DFT results

We ran DFT-r2SCAN on Co1 Ru5 Sc6 (space group Immm, no. 71) and found that its maximum atomic magnetic moment μ_max is 1.31 μ_B, its magnetization is 0.00 T, its absolute value of the spin polarization at E_F is 0.00 % and its lowest energy among non-FM spin configurations, referenced to FM is -20 meV per magnetic atom.

We ran r²SCAN+rVV10 on the (100) Sc1 Te2 surface (space group Pnma, no. 62) (remark: perhaps lowered by a distortion) and found that its surface energy σ is 0.46 J m-2.

We ran DFT-r2SCAN on La6Ir2Pt (space group P-31m) and found that its average volume per atom is 33.9 Å^3/atom.

When Cu2 Ge1 Hg1 S3 Te1 (space group Cm, no. 8) is calculated with DFT-HSE06, the net magnetic moment μ is 0.00 μ_B/atom.

We ran r²SCAN+U on the (001) Fe7 O15 Ti3 surface (space group P-1, no. 2) (on: cation) (remark: with the H2O split) and found that its H2O adsorption energy (ΔE_ads) at a cationic metal or metalloid center is -1.22 eV and its cation-site adsorption energy of CO relative to that of H2O is 0.68 eV.

When a calcium substitutional on zirconium (Ca_Zr) in O3 Pb1 Zr1 (space group Pbam, no. 55) is calculated with the study of a defect (r²SCAN, against HSE06's band edges, with one trapped carrier's self-interaction removed), the formation energy of the defect with the Fermi level at mid-gap, under growth conditions that favour it is 0.00 eV.

When the (21-30) Al2 In1 N3 surface (space group P63mc, no. 186) is calculated with DFT-r2SCAN, the surface energy σ is 1.68 J m-2.

When the (001) Hf1 In3 Rh4 surface (space group I4/mmm, no. 139) is calculated with RPA, on RPBE's structures, the E_ads^RPA(OH) is 0.31 eV, the adsorption energy ΔE_ads of O at the random-phase approximation (RPA) level is 1.21 eV and the ΔE_O* − ΔE_OH* at the RPA level is 0.90 eV.

We ran DFT-r2SCAN on the (110) Al11 In1 O24 Se2 Sr8 surface (space group P-4, no. 81) (remark: may be polar) and found that its surface energy σ is 1.30 J m-2.

We ran r²SCAN+U on O32 Ti7 V16 Zr1 (space group I-42m, no. 121) and found that its E_form is -2.70 eV/atom.

When Cu3 Pd2 (space group P4/mmm, no. 123) is calculated with DFT-r2SCAN, the E_form is -0.11 eV/atom.

When ScTi (space group P-6m2) is calculated with r²SCAN+rVV10, the E_form is 0.12 eV/atom.

We ran r²SCAN+rVV10 on Ga8 In7 Ru1 Sb16 (space group I-42m, no. 121) and found that its bulk modulus B_0 is 51 GPa.

When FeNiAs4 (space group P21/c) is calculated with DFT-r2SCAN, the E_form is -0.20 eV/atom.

When the (411) Ag3 Ge5 P6 surface (space group I-43m, no. 217) is calculated with DFT-r2SCAN (remark: perhaps lowered by a distortion), the surface energy σ is 0.92 J m-2.

When Cu8 Ga1 Nb4 O32 Sr8 Y3 (space group Imm2, no. 44) is calculated with r²SCAN+U, the average volume per atom is 12.3 Å^3/atom.

We ran DFT-r2SCAN on C3 Mg2 Ti5 (space group R-3m, no. 166) and found that its surface energy of the most stable facet and termination in the C-rich limit is 0.88 J m-2 and its work function Φ for the most stable facet and termination at the C-rich limit is 4.24 eV.

When Ge2 Mg6 Si1 (space group Immm, no. 71) is calculated with r²SCAN+rVV10, the elongation of the equilibrium crystal habit is 1, the degree of flatness of the equilibrium particle shape is 1, the area fraction of the dominant facet family in the Wulff shape is 50 %, the weighted surface energy of the Wulff shape is 0.77 J m-2, the nanoparticle formation energy (size 5 nm) is -0.160 eV/atom and the sphericity of the Wulff shape is 0.846.

When the (001) Ag2 Hg1 Sn1 Te4 surface (space group I-42m, no. 121) is calculated with the study of adsorption in HSE06+D4 (starting from r²SCAN+rVV10's structures), the E_ads of CO (HSE06+D4) is -0.17 eV.

When the (001) Fe2 Ge3 Mn1 surface (space group Cmmm, no. 65) is calculated with the study of adsorption in BEEF-vdW (on RPBE's structures), the standard deviation σ_BEEF of the binding energy of adsorbed COOH is 0.21 eV, the BEEF-vdW ensemble standard deviation of E_ads(COOH) − E_ads(HCOO) is 0.24 eV and the standard deviation σ_BEEF of the binding energy of adsorbed HCOO is 0.26 eV.

When Al1 As1 Cd1 Se1 (space group R3m, no. 160) is calculated with DFT-r2SCAN, the ρ is 4.80 g cm⁻³, the energy relative to competing phases is 14 meV atom⁻¹ and the atomization energy per atom is 3.20 eV/atom.

When Co1 Ge4 Ni3 (space group P21/m, no. 11) is calculated with DFT-r2SCAN, the ρ is 8.29 g cm⁻³, the energy relative to competing phases is 1 meV atom⁻¹, the atomization energy per atom is 4.50 eV/atom and the electronic density of states at the Fermi level N(E_F) is 0.32 per eV per atom.

When the (121) surface of Dy3Ni4Si4 (space group Immm) is calculated with RPBE, the adsorption energy of atomic nitrogen at the GGA-RPBE level is -0.94 eV.

We ran DFT-r2SCAN on Ca3MgO (space group Pm-3m) and found that its shear modulus G is 26 GPa and its modulus of elasticity in tension is 66 GPa.

When 2H-WS2 (space group P63/mmc) is calculated with r²SCAN+rVV10, the average volume per atom is 18.1 Å^3/atom. In the lab, WS2 (P63/mmc) shows a volume of 17.68 Å³/atom (diffraction).

When P16 Sb16 Sn16 Tc1 Zn15 (space group P1, no. 1) is calculated with r²SCAN+rVV10, the shear modulus G is 32 GPa and the modulus of elasticity in tension is 83 GPa.

We ran DFT-r2SCAN on Ir2 La1 Zn2 (space group P4/mmm, no. 123) and found that its ρ is 11.48 g cm⁻³, its energy relative to competing phases is 40 meV atom⁻¹, its atomization energy per atom is 4.80 eV/atom and its electronic density of states at the Fermi level N(E_F) is 0.46 per eV per atom.

We ran r²SCAN+rVV10 on AgInSeS (space group Cc) and found that its E_form is -0.53 eV/atom.

When MnGaAl3 (space group Imma) is calculated with DFT-r2SCAN, the shear modulus G is 50 GPa and the modulus of elasticity in tension is 126 GPa.

We ran r²SCAN+rVV10 on Cu1 Hf1 Si2 (space group P4/nmm, no. 129) and found that its ρ is 8.28 g cm⁻³, its energy relative to competing phases is 7 meV atom⁻¹, its atomization energy per atom is 5.61 eV/atom and its electronic density of states at the Fermi level N(E_F) is 0.34 per eV per atom.

We ran the study of a defect (r²SCAN, against HSE06's band edges) on Si on S's site in 15R-ZnS (space group R3m) and found that its formation energy of the defect with the Fermi level at mid-gap, under growth conditions that favour it is 2.94 eV.

When the (1-11) surface of MoGa15Ge4Sb8Te4 (space group P1) is calculated with r²SCAN+rVV10, the surface energy σ is 0.75 J m-2.